Hg1 Li1 Te2 Tl1 in I-4m2, #119 by PBEsol → c13 19.79 GPa, c33 54.25 GPa, c44 2.92 GPa, ν (Hill average) 0.380
Cu1 Fe1 Sb1 in P4/nmm, #129 by rVV10 → minimum optical phonon frequency ω_min at the Γ point (imaginary modes negative) 84.99 1/cm
MgLaNi2Ga2 in P-3m1, +1.6% biaxial strain in the (0001) plane by SevenNet-l3i5 (machine-learned potential) → ΔE vs. the undeformed cell 4.624 meV per atom, average in-plane normal stress (+ tensile, − compressive) 2.542 GPa
Si7 Sn9 in P3m1, #156, -1.5% (0001) biaxial strain by r2SCAN → density of states N(E) averaged over approximately E_F ± 0.4 eV 0.161 states/eV per atom, ΔE vs. the undeformed cell 5.042 meV per atom, average in-plane normal stress (+ tensile, − compressive) -1.930 GPa
C1 Co2 in Pnnm, #58, -0.8% [001] uniaxial strain by LDA → density of states N(E) averaged over approximately E_F ± 0.2 eV 0.951 states/eV per atom
In in Im-3m by PBEsol → density 7.379 g/cm3, mean NN distance 3.226 Å, a-axis lattice constant 3.725 Å, ⟨d_NN⟩ (In site, 8-fold coordination) 3.226 Å; vs measured: In (face-centred tetragonal, I4/mmm): density 7.31 g/cm³ (293 K)
Co1 Fe3 Mn2 in C2/m, #12, (001)-plane biaxial strain: +1.6%, cell clamped out of plane by PBEsol (remark: doubtful) → computed band gap 0.00 eV
Cr1 N1 in I4/mmm, #139, (110)-plane biaxial strain: +2%, cell clamped out of plane by r2SCAN → mean NN distance 2.084 Å, smallest first-neighbour distance of nitrogen 2.084 Å, longest N bond length in the first coordination shell 2.126 Å
Mn1 Se4 Te1 Zn4 in I-4, #82 by HSE06 → K_0 56 GPa
C6H6N2O5 in P21/c by r²SCAN+rVV10 → average volume per atom 9.6 A^3/atom; vs measured: volume 10.14 Å³/atom (150 K, diffraction)
Fe3 Ta2 V1 in R-3m, #166 by vdW-DF2 → magnetic moment 0.42 μB per atom
C11b MoGe2 by PBEsol → density of states N(E) averaged over approximately E_F ± 0.2 eV 0.234 states/eV per atom, avg. Fermi velocity v_F 3.994 10⁵ m/s
Ag7 Ge1 in Fm-3m, #225, (001)-plane biaxial strain: +1%, cell clamped out of plane by LDA → density of states N(E) averaged over approximately E_F ± 0.2 eV 0.288 states/eV per atom
Co1 Rh4 Si2 in R-3m, #166 by r2SCAN → density 9.318 g/cm3, mean NN distance 2.441 Å, a-axis lattice constant 4.053 Å, c lattice constant 19.80 Å, ⟨d_NN⟩ (Co site, 8-fold coordination) 2.498 Å
alpha-As2Te3, +2% [001] uniaxial strain by rev-vdW-DF2 (remark: doubtful: the gap is so narrow that the bands may be inverted) → CBM effective mass 0.17 mₑ; vs measured: unstrained As2Te3 (C2/m): electron mass 0.36 m_e (300 K)
Al1 As2 In4 N3 in Cm, #8, -2% [010] uniaxial strain by LDA → density of states N(E) averaged over approximately E_F ± 0.2 eV 0.104 states/eV per atom
Fe7Ni5 in Pmm2 by PBEsol → average volume per atom 10.9 A^3/atom
Al3 Cu1 Rh2 in P4/mmm, #123 by RPA@r²SCAN → enthalpy of formation -0.81 eV per atom
Ge2 Y1 in Cmcm, #63 by r2SCAN → density of states N(E) averaged over approximately E_F ± 0.2 eV 0.419 states/eV per atom
Ga2 S1 Se1 Te1 in Cc, #9 by LDA → computed smallest valence-to-conduction band gap at the same k-point 1.754 eV
C4H10N2S4 in P21/c, at 8 GPa by r²SCAN+D3(BJ) → minimum optical phonon frequency ω_min at the Γ point (imaginary modes negative) 52.28 1/cm
In2 Ni3 Te2 in C2/m, #12 by r²SCAN+rVV10 → density of states N(E) averaged over approximately E_F ± 0.2 eV 0.448 states/eV per atom
Pb4 Se7 Zn3 in R3m, #160 by PBEsol → average volume per atom 23.7 A^3/atom
B2 NiMn in Pm-3m, #221, -1% [001] uniaxial strain by v2-sregTM → density of states N(E) averaged over approximately E_F ± 0.2 eV 0.742 states/eV per atom, avg. Fermi velocity v_F 3.177 10⁵ m/s, spin polarisation in the vicinity of the Fermi level -61.88 %, maximum local spin moment 3.530 μ_B
As2 Cr1 Se6 in R3, #146, +0.8% (0001) biaxial strain by LDA (remark: doubtful: the run may have ended in a false, metastable or unconverged electronic or spin state) → magnetic moment 0.00 μB per atom
Mn1 Ta1 Ti2 in I4/mmm, #139 by MN15-L → density of states N(E) averaged over approximately E_F ± 0.2 eV 1.083 states/eV per atom
Cl3 Cs1 In1 in Pm-3m, #221 by PBEsol → average volume per atom 30.7 A^3/atom
Fe3 Mn2 Sn3 in Pmmm, #47 by r2SCAN → density of states N(E) averaged over approximately E_F ± 0.2 eV 0.525 states/eV per atom, spin polarisation in the vicinity of the Fermi level -27.87 %, maximum local spin moment 3.647 μ_B
C3 Cs1 Mn1 N3 in Fm-3m, #225 by PET-OMat-S (machine-learned potential) → average volume per atom 16.1 A^3/atom
Cu3 Se4 V1 in Pmn2_1, #31 by MACE-MPA-0 (machine-learned potential) → relative total energy (Imm2 phase taken as zero) 16.56 meV per atom
C52H46O4 in P-1, #2, at 2 GPa by PET-MAD-S 1.6+D3(BJ) (machine-learned potential) → average volume per atom 8.2 A^3/atom; vs measured: C52H46O4 (P-1) at ambient pressure: volume 9.51 Å³/atom (100 K, diffraction)
TiOF in P41212, on the lattice of VOF by r2SCAN → mean NN distance 1.893 Å, ⟨d_NN⟩ (Ti site, 6-fold coordination) 2.004 Å